Compound & Space group & Case & Functional & Remark & Result & experimental value \\
\hline
tetragonal NbW$_{2}$Ge$_{3}$Si$_{3}$ & I4mm & +2% biaxial strain parallel to (100), zero out-of-plane strain & r2SCAN & - & mean NN distance 2.684 angstrom; min. W–1NN distance 2.673 angstrom; maximum first-shell bond length around tungsten 2.826 angstrom & - \\
Lu2MnGa8 & P4/mmm & - & PBE & - & lattice parameter a 4.242 angstrom; c-axis length 11.08 angstrom & - \\
cubic BaTiO$_{3}$ & - & - & r2SCAN & doubtful: it includes the strain energy of another functional's geometry & energy difference ΔE with respect to the P4mm phase 4.16 meV atom⁻¹ & - \\
PdCd3 & Pm-3m & - & r2SCAN+rVV10 & - & average volume per atom 18.2 Å³ per atom & - \\
GaN (gallium nitride) & - & under biaxial strain of +1.5% in the (0001) plane & r2SCAN+D3(BJ)-ATM & - & electron effective mass m* 0.18 m_e & unstrained GaN (P63mc): electron mass 0.22 m_e (300 K, experimental literature value) \\
GeSb2Se4 & - & sheet & r2SCAN & doubtful & conduction band minimum below the vacuum level 4.67 eV & - \\
PbTiN2 & P4/nmm & - & B3LYP & - & calculated band gap E$_{g}$ 1.40 eV & - \\
orthorhombic TlInAsBr & Fmmm & in the unit cell of TlInAsI & LDA & doubtful & electronic density of states near the Fermi level (within about 0.2 eV) 0.205 states/eV per atom & - \\
tetragonal HfSi$_{5}$N$_{8}$ & I$\bar{4}$ & uniaxially strained by -0.8% along [001] & PBEsol & - & calculated band gap E$_{g}$ 3.37 eV & - \\
marcasite-type FeP2 & Pnnm & - & PBEsol & doubtful & hole effective mass (harmonic mean over directions) 3.225 m_e & - \\
GeSi4C5 & Cm & +3% uniaxial strain along [010] & GFN1-xTB (tight binding) & - & ΔE vs. the undeformed cell 10.41 meV atom⁻¹; uniaxial stress (tension positive) 9.630 GPa & - \\
tetragonal ordered Hf$_{0.5}$Zr$_{0.5}$O$_{2}$ & P$\bar{4}$m2 & - & PBE & doubtful & hole effective mass (harmonic mean over directions) 1.504 m_e & - \\
B2 AuMn & Pm-3m & - & PET-OMat-S (machine-learned potential) & not the ground state; without LO-TO splitting & ω$_{max}$(Γ) 158 1/cm & - \\
GaSc2Al3N6 & Amm2 & - & PBEsol & - & average volume per atom 9.6 Å³ per atom & - \\
trigonal C$_{5}$Si & P3m1 & under biaxial strain of -1.5% in the (0001) plane & Tersoff (force field) & - & average volume per atom 8.2 Å³ per atom & - \\
hexagonal Mo$_{2}$VN$_{3}$ (molybdenum vanadium nitride) & P$\bar{6}$ & - & PBEsol & - & calculated band gap E$_{g}$ 0.00 eV & - \\